| Formula | Space group | Case | Theory | Remark | Top optical phonon [cm-1] | lab value |
|---|---|---|---|---|---|---|
| CdSi2 | #166 | - | DFT-PBEsol | without LO-TO splitting | 443 | - |
| zinc-blende ZnS | - | ε_biax = +2% in the (111) plane | WC | without LO-TO splitting | 277 | unstrained ZnS (F-43m): highest zone-centre phonon = 277 cm⁻¹ (Raman scattering at room temperature) |
| GeSi3 | P3m1 | +2.4% biaxial strain in the (0001) plane, other dimensions held | DFT-PBEsol | without LO-TO splitting | 462 | Si0.75Ge0.25 (diamond-type random alloy, Fd-3m): highest zone-centre phonon = 502 cm⁻¹ (film, 300 K, Raman scattering) |
| W3Co2Ni | P-3m1 | - | EAM (force field) | without LO-TO splitting | 245 | - |
| Na3SbS4 | I-43m | +2% uniaxial strain along [111] | DFT-PBEsol | without LO-TO splitting | 372 | - |
| IrCo2Si6 | #71 | - | PET-OMat-S (machine-learned potential) | without LO-TO splitting | 397 | - |
| CdZn2O3 | #186 | ε_[0001] = +1.6%, uniaxial | PET-OMAD-S (machine-learned potential) | without LO-TO splitting | 566 | - |
| PbZn3S4 | #156 | fixed CdZn3S4 cell | DFT-PBEsol | without LO-TO splitting | 381 | - |